Within AM05, cubic Laves phase CaPd₂ is found to have a density of states N(E) averaged over approximately EF ± 0.2 eV of 0.580 states/eV per atom. cubic iron(III) fluoride (Pm-3m) was studied in DFT-LDA, where its largest local magnetic moment (spin contribution) equals 4.072 μ_B. Measurements on FeF3 (pyrochlore, Fd-3m) find an ordered moment of 3.32 μB (for Fe, neutron diffraction). Within DFT (PBEsol), rock-salt zinc telluride is found to have an elastic constant C44 of 17.08 GPa, a Poisson's ratio (Voigt–Reuss–Hill average) of 0.343, a polycrystalline longitudinal sound velocity of 3.655 km s⁻¹, a vt (polycrystal) of 1.785 km s⁻¹ and a Debye temperature ΘD from the average sound velocity of 210.8 K. Experimentally, ZnTe (F-43m) has a Poisson's ratio of 0.31, a longitudinal speed of sound of 3.8 km/s (298 K) and a Debye temperature of 223 K. cubic Mo₆CoPt (Pm-3) was studied in MACE-MPA-0 (machine-learned potential), where its volume per atom equals 15.2 Å³/atom. orthorhombic Mo₆BC₃ (Amm2) was studied in DFT (r2SCAN), where its volume per atom equals 11.1 Å³/atom. Within PET-OMat-S (machine-learned potential), monoclinic TiNb₄CN₄ (C2/m) is found to have a volume per atom of 10.9 Å³/atom. monoclinic W₃NbSe₃Te₅ (Pm) was studied in r2SCAN+D3(BJ), where its density ρ equals 8.731 g/cm^3, its mean NN distance equals 2.639 Å, its a-axis length equals 6.271 Å, its b lattice parameter equals 3.410 Å, its length of lattice vector c equals 13.55 Å and its angle β between the conventional lattice vectors a and c equals 94.43 degrees. monoclinic TiV₃O₈ (Cm) (-3.6% (001) biaxial strain) was studied in WC, where its density of states N(E) averaged over approximately EF ± 0.4 eV equals 0.381 states/eV per atom, its spin polarization near the Fermi level equals 84.11 % and its largest local magnetic moment (spin contribution) equals 1.105 μ_B. Within DFT (PBEsol), Pb2MoO5 (C2/m) (+1% uniaxial strain along [100]) is found to have a strain energy of 0.185 meV atom⁻¹ and a tension-positive uniaxial stress of 0.540 GPa. Within DFT (PBEsol), tetragonal HgZnTe₂ (P-4m2) is found to have a lowest Γ-point phonon frequency excluding acoustic modes (imaginary reported as negative) of 32.71 cm-1. Within DFT (PBE), L11 CoPt (magnetic moments reversed on every other (11-20) plane) is found to have a magnetic moment per atom of 0.00 μB/atom. When CoPt (P4/mmm) is measured, the saturation moment per atom is 1.2 μB (magnetization). Within TPSS, hcp iron is found to have a calculated band gap of 0.00 eV. Experiment gives Fe (Im-3m) a band gap of 0 eV (a metal, no gap). tetragonal La₂TiVO₆ (P4/mmm) was studied in DFT (r2SCAN), where its density of states N(E) averaged over approximately EF ± 0.2 eV equals 0.445 states/eV per atom, its spin polarization near the Fermi level equals 28.82 % and its largest local magnetic moment (spin contribution) equals 1.896 μ_B. Within DFT (PBEsol), tetragonal Co₃Pt₂Pd₂ (I4/mmm) is found to have a density of states N(E) averaged over approximately EF ± 0.2 eV of 1.158 states/eV per atom, a spin polarization near the Fermi level of -43.95 % and a largest local magnetic moment (spin contribution) of 1.865 μ_B. Within DFT (PBE), monoclinic CdZn₃Se₄ (Cm) (under an applied pressure of 12 GPa) is found to have a CBM effective mass of 0.11 m_e. Within PET-MAD-S 1.6 (machine-learned potential), Sc4AlInN6 (C2/m) is found to have an E_f of -1.66 eV atom⁻¹. A free-standing 2D crystal of Hf₃S₅Te (biaxially strained in plane by +1.5%) was studied in HSE06@PBE, where its ionisation energy equals 6.45 eV. Within DFT (PBEsol), trigonal gadolinium oxyselenide (P-3m1) (-0.75% strain applied along the [0001] axis) is found to have an average transverse strain of 0.212 %. Within DFT (PBE), hexagonal CaVIn₉ (P6₃/mmc) is found to have a volume per atom of 26.6 Å³/atom. Within DFT-LDA, trigonal Fe₂PtNi (P3m1) is found to have a magnetic moment per atom of 1.55 μB/atom. MgZn3S2Se2 (P3m1) (-2.25% uniaxial strain along [0001]) was studied in DFT (PBE), where its volume per atom equals 22.3 Å³/atom. monoclinic MgHgZnTe₃ (Cm) (with the lattice vectors of CdHgZnTe₃) was studied in DFT (PBEsol), where its mh* (harmonic average over directions) equals 0.169 m_e. hexagonal Sc₂GaAlO₆ (P-6m2) was studied in DFT (PBEsol), where its calculated band gap equals 3.17 eV. HfCoSi (F-43m) (on the lattice of VCoSi) was studied in DFT (PBEsol), where its density of states N(E) averaged over approximately EF ± 0.2 eV equals 1.574 states/eV per atom, its ⟨vF⟩ equals 1.749 10⁵ m/s, its spin polarization near the Fermi level equals -7.69 %, its Voigt–Reuss–Hill shear modulus equals 67.84 GPa, its aggregate Young's modulus Y (VRH) equals 190.8 GPa and its elastic constant C11 equals 509.2 GPa.